When rhombohedral W₄Ti in R-3m, No. 166 is calculated with PET-OMAD-S (machine-learned potential), the stiffness matrix element C44 is 92.75 GPa, the ν_H is 0.335, the polycrystalline longitudinal sound velocity is 4.735 km/s, the aggregate shear-wave velocity V_S is 2.360 km/s and the Debye temperature from elastic constants is 315.5 K. When NbMoN2 in P63/mmc is calculated with MACE-MPA-0 (machine-learned potential), the stiffness matrix element C44 is 147.5 GPa. When tetragonal BeCd₃O₄ in I-42m, No. 121 is calculated with PET-OMat-S (machine-learned potential), the stiffness matrix element C44 is 47.18 GPa, the ν_H is 0.371, the polycrystalline longitudinal sound velocity is 5.007 km/s, the aggregate shear-wave velocity V_S is 2.270 km/s and the Debye temperature from elastic constants is 318.3 K. We ran PET-MAD-S 1.6 (machine-learned potential) on tetragonal CaMgNH in I-4m2, No. 119 and found that its stiffness matrix element C44 is 61.74 GPa, its ν_H is 0.198, its polycrystalline longitudinal sound velocity is 7.629 km/s, its aggregate shear-wave velocity V_S is 4.681 km/s and its Debye temperature from elastic constants is 650.2 K. When tetragonal Sn₂GeSi in P-4m2, No. 115 is calculated with PBE+D3 (remark: doubtful), the stiffness matrix element C44 is 37.58 GPa, the ν_H is 0.251, the H_V (empirical estimate) is 4.490 GPa, the polycrystalline longitudinal sound velocity is 4.283 km/s, the aggregate shear-wave velocity V_S is 2.469 km/s and the Debye temperature from elastic constants is 266.3 K. When tetragonal Y₂InGa₅ in I4/mmm, No. 139 is calculated with PBE, the stiffness matrix element C44 is 31.25 GPa, the ν_H is 0.284, the polycrystalline longitudinal sound velocity is 4.053 km/s, the aggregate shear-wave velocity V_S is 2.226 km/s and the Debye temperature from elastic constants is 269.4 K. When MnB2ZrO6 in R-3 is calculated with MACE-MPA-0 (machine-learned potential), the stiffness matrix element C44 is 59.10 GPa. We ran PBEsol on face-centered cubic silver and found that its stiffness matrix element C44 is 53.49 GPa, its ν_H is 0.366, its polycrystalline longitudinal sound velocity is 3.923 km/s, its aggregate shear-wave velocity V_S is 1.803 km/s and its Debye temperature from elastic constants is 237.0 K. Measurements on it find a C44 of 46 GPa (fcc, single crystal), a Poisson's ratio of 0.38 (fcc), a longitudinal speed of sound of 3650 m/s (298 K), a transverse speed of sound of 1610 m/s (298 K) and a Debye temperature of 225 K (fcc, bulk value). When tetragonal In₃As₂Sb in I-4m2, No. 119 is calculated with PBE+D4 (remark: doubtful), the stiffness matrix element C44 is 28.68 GPa, the ν_H is 0.308, the H_V (empirical estimate) is 3.289 GPa, the polycrystalline longitudinal sound velocity is 3.767 km/s, the aggregate shear-wave velocity V_S is 1.985 km/s and the Debye temperature from elastic constants is 210.7 K. When tetragonal Ga₂AlSb₃ in I-4m2, No. 119 is calculated with PET-MAD-S 1.6+D3(BJ) (machine-learned potential), the stiffness matrix element C44 is 35.93 GPa. When trigonal In₄Se₃S in P3m1, No. 156 (ordered P3m1 structure with 0% unlike-atom pairs) is calculated with PET-OMat-S+D3(BJ) (machine-learned potential), the stiffness matrix element C44 is 9.55 GPa, the highest Γ-point phonon frequency of the simulation cell is 266.0 1/cm and the relative energy vs. the P3m1 ordering with 17% heteroatomic pairs is -0.456 meV per atom. When MgCoO3 in R-3 is calculated with PBE, the stiffness matrix element C44 is 77.46 GPa, the largest single-site spin moment (m_max) is 0.685 Bohr magnetons, the ν_H is 0.289, the polycrystalline longitudinal sound velocity is 7.840 km/s, the aggregate shear-wave velocity V_S is 4.270 km/s and the Debye temperature from elastic constants is 666.5 K. We ran MACE-MPA-0+D3(BJ) (machine-learned potential) on wurtzite mercury selenide (at the lattice parameters of CdSe) and found that its stiffness matrix element C44 is 6.95 GPa, its ν_H is 0.429, its polycrystalline longitudinal sound velocity is 2.755 km/s, its aggregate shear-wave velocity V_S is 0.974 km/s and its Debye temperature from elastic constants is 107.3 K. Experimentally, unstrained HgSe (F-43m) has a Poisson's ratio of 0.361 (isotropic average of measured elastic constants) and a Debye temperature of 151 K (from elastic constants, 10 MHz pulse-echo elastic constants). We ran PET-MAD-S 1.6 (machine-learned potential) on rhombohedral Cd₄Hg₃SeTe₆ in R3m, No. 160 and found that its stiffness matrix element C44 is 9.61 GPa. We ran PET-OMat-S (machine-learned potential) on Bh CoPt in P-6m2, No. 187 and found that its stiffness matrix element C44 is 76.46 GPa. We ran PET-OMat-S (machine-learned potential) on Hf2GeSiO8 in I-4m2 and found that its stiffness matrix element C44 is 93.39 GPa, its ν_H is 0.303, its polycrystalline longitudinal sound velocity is 6.877 km/s, its aggregate shear-wave velocity V_S is 3.657 km/s and its Debye temperature from elastic constants is 540.4 K. We ran PBEsol on fcc Ir in Fm-3m and found that its stiffness matrix element C44 is 283.7 GPa. In the lab, it shows a C44 of 256 GPa (single crystal, 300 K). We ran SevenNet-l3i5 (machine-learned potential) on Mn2Pd3Ag3 in I4mm and found that its stiffness matrix element C44 is 44.76 GPa. When tetragonal TiRuIrAl in P4mm, No. 99 is calculated with PET-OMat-S (machine-learned potential), the stiffness matrix element C44 is 108.3 GPa, the ν_H is 0.283, the polycrystalline longitudinal sound velocity is 5.772 km/s, the aggregate shear-wave velocity V_S is 3.176 km/s and the Debye temperature from elastic constants is 435.0 K. We ran PET-MAD-S 1.6+D3(BJ) (machine-learned potential) on rhombohedral Ru₄Ge₃C in R3, No. 146 and found that its stiffness matrix element C44 is 59.86 GPa. We ran GFN1-xTB (tight binding) on wurtzite indium nitride in P6₃mc, No. 186 and found that its stiffness matrix element C44 is 22.88 GPa, its ν_H is 0.335, its H_V (empirical estimate) is 4.313 GPa, its polycrystalline longitudinal sound velocity is 4.325 km/s, its aggregate shear-wave velocity V_S is 2.156 km/s and its Debye temperature from elastic constants is 277.9 K. Measurements on it find a Vickers hardness of 11.2 GPa and a Debye temperature of 660 K (wurtzite, calorimetric, calorimetry). Measurements on InN (P63mc) find a C44 of 55 GPa (film, grazing-incidence inelastic x-ray scattering). We ran PET-OMAD-S (machine-learned potential) on trigonal YScAlN₃ in P3m1, No. 156 and found that its stiffness matrix element C44 is 115.8 GPa, its ν_H is 0.252, its polycrystalline longitudinal sound velocity is 8.384 km/s, its aggregate shear-wave velocity V_S is 4.829 km/s and its Debye temperature from elastic constants is 713.3 K. We ran Stillinger-Weber (force field) on rhombohedral Hg₂Zn₃S₃Se₂ in R3m, No. 160 and found that its stiffness matrix element C44 is 22.00 GPa. We ran MACE-MPA-0 (machine-learned potential) on trigonal CdMgSSe in P3m1, No. 156 and found that its stiffness matrix element C44 is 14.05 GPa, its ν_H is 0.350, its polycrystalline longitudinal sound velocity is 4.173 km/s, its aggregate shear-wave velocity V_S is 2.006 km/s and its Debye temperature from elastic constants is 224.7 K.